DFT results

When MgGeAs2 (I-42d) is calculated with hybrid DFT (HSE06), the calculated widest gap near the Fermi level is 1.522 eV and the calculated gap between filled and empty levels is 1.522 eV.
We ran r2SCAN+rVV10 on indium replacing manganese (In_Mn) in Br₂Cl₄K₂Mn (I4/mmm) (1 in 4) (remark: doubtful: the moment doesn't fit the electron count, so bands are partly filled on this k-mesh) and found that its calculated widest gap near the Fermi level is 0.886 eV and its calculated gap between filled and empty levels is 0.000 eV.
When Si substituting for C in KAgCO3 (Ibca) (1 in 4) is calculated with HLE17, the calculated widest gap near the Fermi level is 2.867 eV and the calculated gap between filled and empty levels is 2.867 eV.
We ran DFT-PBEsol on carbon replacing oxygen (C_O) in O₄SiZr (I4₁/amd) (1 in 24) (remark: doubtful) and found that its calculated widest gap near the Fermi level is 1.633 eV. Experiment gives undoped O4SiZr (I41/amd) a band gap of 7.1 eV (estimate from synchrotron-excited luminescence spectra).
We ran hybrid DFT (HSE06) on arsenic replacing oxygen (As_O) (5-fold site) in high-temperature hexagonal Al₂BaO₄ (1 in 24) and found that its calculated widest gap near the Fermi level is 2.656 eV, its calculated gap between filled and empty levels is 0.993 eV, its net spin moment of the cell is 1 μB and its largest spin moment on one atom is 0.362 μB. When Al2BaO4 (P63) is measured, the optical gap is 6.5 eV (roughly, at 10 K, by ultraviolet excitation spectroscopy, on a powder).
When Ba₃Bi₂Na₃Sb (P31m) is calculated with hybrid DFT (HSE06), the calculated widest gap near the Fermi level is 1.108 eV and the calculated gap between filled and empty levels is 1.108 eV.
We ran r2SCAN0 on cubic CdSe (F4̄3m) and found that its calculated widest gap near the Fermi level is 2.421 eV and its calculated gap between filled and empty levels is 2.421 eV. When it is measured, the band gap is 1.7 eV (sphalerite, 300 K, direct).
We ran hybrid DFT (HSE06) on a neutral Na-on-Mg antisite in KNaMg2P2 (P4mm) (24-atom cell) and found that its calculated widest gap near the Fermi level is 1.688 eV, its calculated gap between filled and empty levels is 0.000 eV, its net spin moment of the cell is 1 μB and its largest spin moment on one atom is 0.112 μB.
We ran hybrid DFT (HSE06) on a neutral indium vacancy (V_In) (site 1 of 2) in In₂N₄ScY (P2/m) (32-atom cell) and found that its calculated widest gap near the Fermi level is 1.641 eV, its calculated gap between filled and empty levels is 0.000 eV, its net spin moment of the cell is 3 μB and its largest spin moment on one atom is 0.444 μB.
We ran DSH+SOC on a neutral Nb-on-V antisite (site 2 of 4) in NbVCo2Ge2 (Pm) (48-atom cell) and found that its calculated widest gap near the Fermi level is 1.177 eV and its calculated gap between filled and empty levels is 1.177 eV.
We ran hybrid DFT (HSE06) on selenium replacing nitrogen (Se_N) (site 1 of 2) in α-CN₂Sr (Pnma) (1 in 16) and found that its calculated widest gap near the Fermi level is 2.184 eV, its calculated gap between filled and empty levels is 2.184 eV, its net spin moment of the cell is 1 μB and its largest spin moment on one atom is 0.138 μB.
We ran hybrid DFT (HSE06) on a neutral bromine vacancy (V_Br) in a sheet of BrH₂Lu (32-atom cell) and found that its calculated widest gap near the Fermi level is 1.126 eV, its calculated gap between filled and empty levels is 1.126 eV, its net spin moment of the cell is 1 μB and its largest spin moment on one atom is 0.108 μB.